Task: estimate the DFT (PBE) result for a (010) slab of monoclinic MgAuCa₆ in C2/m (film thickness 8.7 Å).
Answer: E_surf 0.4 J/m2

Task: estimate the DFT (PBEsol) result for α-cristobalite silicon dioxide.
Answer: a-axis lattice constant 5.047 Å and c-axis lattice parameter 7.037 Å
In the lab, it shows a = 4.969, c = 6.925 Å (α-cristobalite).

Q: What does SCAN give for a (112̄0) slab of trigonal ordered In₀.₂₅Ga₀.₂₅Al₀.₅P in P3m1 (film thickness 3.9 Å)?
A: The EA is 3.8 eV.

Task: estimate the DFT (PBEsol) result for triclinic Pd₄As₃PBr₄ in P1 (remark: doubtful: it includes the strain energy of another functional's geometry).
Answer: alloy formation enthalpy from the P212121 parent compounds PdPBr and PdAsBr 9.290 meV per atom

Q: What does PW91 give for a (112̄0) slab of titanium(II) sulfide (about 11 Å thick, with selenium in place of the outermost sulfur)?
A: The net magnetization is 0.2 μ_B/atom.

Q: What does r2SCAN meta-GGA give for a sheet of Ga2TeSe (remark: doubtful)?
A: The ionisation energy is 5.8 eV.

Q: What does r2SCAN meta-GGA give for the (11-20) surface of InGaAs2 in P3m1 (8.3 Å film)?
A: The ionisation energy is 5.4 eV.

Q: What does DFT (PBE) give for orthorhombic WTa₂ in Fmmm?
A: The average DOS within approximately ±0.2 eV of the Fermi level is 0.912 states/eV per atom and the ⟨vF⟩ is 5.669 10⁵ m/s.

Q: What does r2SCAN meta-GGA give for a (100) slab of tetragonal AuSrSi₃ in I4mm (film thickness 4.4 Å)?
A: The mean NN distance is 2.654 Å, the film thickness (nucleus to nucleus) is 2.644 Å and the minimum distance between any two atoms is 2.464 Å.

Task: estimate the PBE0@PBE result for a sheet of In3AlGa2S3Se3 (remark: doubtful).
Answer: ionisation energy 6.6 eV

Task: estimate the DFT (PBEsol) result for a (110) slab of β-brass (ZnCu) (film thickness 6.2 Å).
Answer: E_vac − EF 4.7 eV

Q: What does DFT (PBE) give for the (100) surface of ZrTiSi2 in Pmn21 (7.5 Å film)?
A: The E_surf is 1.8 J/m2.

Task: estimate the revPBE+D3(BJ) result for a (112̄0) slab of wurtzite gallium antimonide (film thickness 8.6 Å).
Answer: EA 3.7 eV
When GaSb (F-43m) is measured, the electron affinity is 4.06 eV (approximate value).

Task: estimate the DFT (PBE) result for In substituting for Ge (next to 4 Ge) in SiGe5C2 in P-42m (1 in 20).
Answer: average DOS within approximately ±0.4 eV of the Fermi level 0.208 states/eV per atom

Q: What does DFT-LDA give for a Ge substitutional on Al (5-fold site) in tetragonal Al₄Ba in I4/mmm (biaxial ε∥ = +1.5% on (001), doping level 1/20)?
A: The substitution energy E_sub is -0.3 eV.

Q: What does DFT-LDA give for a (010) slab of orthorhombic Al₃CoTaTi in Amm2 (film thickness 3.8 Å) (remark: doubtful: it includes the strain energy of another functional's geometry)?
A: The E_surf is 2.1 J/m2.

Task: estimate the PBE+rVV10L result for a (100) slab of TiAl3-type Pd₃V (film thickness 3.8 Å) (remark: doubtful: it includes the strain energy of another functional's geometry).
Answer: E_surf 2.0 J/m2

Task: estimate the DFT (PBEsol) result for a (001) slab of tetragonal lithium hexafluoroplatinate(IV) in P4₂/mnm (film thickness 13.7 Å).
Answer: E_surf 0.3 J/m2

Task: estimate the LAK result for neutral antisite Al on the Y sublattice (site 1 of 2) in monoclinic ordered YSc₀.₅Al₀.₅N₂ in P2/m (32-site supercell).
Answer: theoretical largest eigenvalue gap in the neighborhood of the Fermi level 1.178 eV and theoretical energy separation between the highest filled and lowest empty states 1.178 eV

Task: estimate the rev-vdW-DF2 result for 3R-WS2 in R3m.
Answer: a-axis lattice constant 3.172 Å, c-axis lattice parameter 18.54 Å, volumetric mass density 7.643 g/cm³, mean NN distance 2.416 Å and average distance from S to its 3 nearest neighbors 2.416 Å
Measurements on it find a = 3.162, c = 18.5 Å (3R) and a density of 7.73 g/cm³ (3R).

Q: What does DFT (PBEsol) give for orthorhombic PtCoSi₂ in Pmn2₁?
A: The average DOS within approximately ±0.4 eV of the Fermi level is 0.255 states/eV per atom.

Q: What does r2SCAN meta-GGA give for a (010) film of KO3Cl (about 11 Å thick, with Se for the outermost O)?
A: The ionisation energy is 6.2 eV.

Q: What does DFT (PBE) give for the (100) surface of MgNi2P in Pnma (12.8 Å film) (remark: doubtful: it includes the strain energy of another functional's geometry)?
A: The E_surf is 1.3 J/m2.

Task: estimate the PBE+D3(BJ) result for CrB-type strontium monosilicide.
Answer: volume per atom 27 Å3/atom
In experiments on SrSi (Cmcm), the volume is 27.64 Å³/atom (diffraction).

Task: estimate the DFT (PBE) result for an isolated sheet of titanium diselenide.
Answer: E_vac − EF 5.4 eV

Q: What does DFT (PBEsol) give for a C substitutional on N in wurtzite aluminum nitride in P6₃mc (doped with 25% carbon and biaxially strained by -0.5% in the (0001) plane)?
A: The a-axis lattice constant is 3.098 Å, the c-axis lattice parameter is 5.215 Å, the average distance from the impurity site to the 4 nearest atoms is 1.998 Å and the ΔV_atom/V_atom is 4.332 %.

Q: What does PET-OMAD-S (machine-learned potential) give for neutral antisite Zn on the Mg sublattice in tetragonal ordered Mg₀.₂₅Cd₀.₂₅Hg₀.₂₅Zn₀.₂₅Te in I4̄ (32-atom supercell, elemental reference states)?
A: The ΔEf is 0.8 eV.

Task: estimate the DFT (PBE) result for In substituting for Pb in galena (PbS) in Fm-3m (6.25% In).
Answer: a-axis lattice constant 5.996 Å, average distance from the impurity site to the 6 nearest atoms 2.935 Å and ΔV_atom/V_atom -0.579 %

Q: What does DFT (PBE) give for a (111) slab of cubic niobium metal in Im3̄m (film thickness 4.8 Å)?
A: The average DOS within approximately ±0.2 eV of the Fermi level is 0.928 states/eV per atom.

Task: estimate the PET-OMat-S (machine-learned potential) result for a (110) slab of orthorhombic NiPt₂Fe in Pmmm (film thickness 6.5 Å).
Answer: E_surf 1.7 J/m2

Q: What does DFT (PBEsol) give for a (112̄0) slab of rhombohedral InBP₂ in R3m (film thickness 3.6 Å)?
A: The ionisation energy is 5.4 eV.

Task: estimate the PBE+D3 result for rhombohedral ordered Mg₀.₅Zn₀.₅GeO₃ in R3.
Answer: volume per atom 10 Å3/atom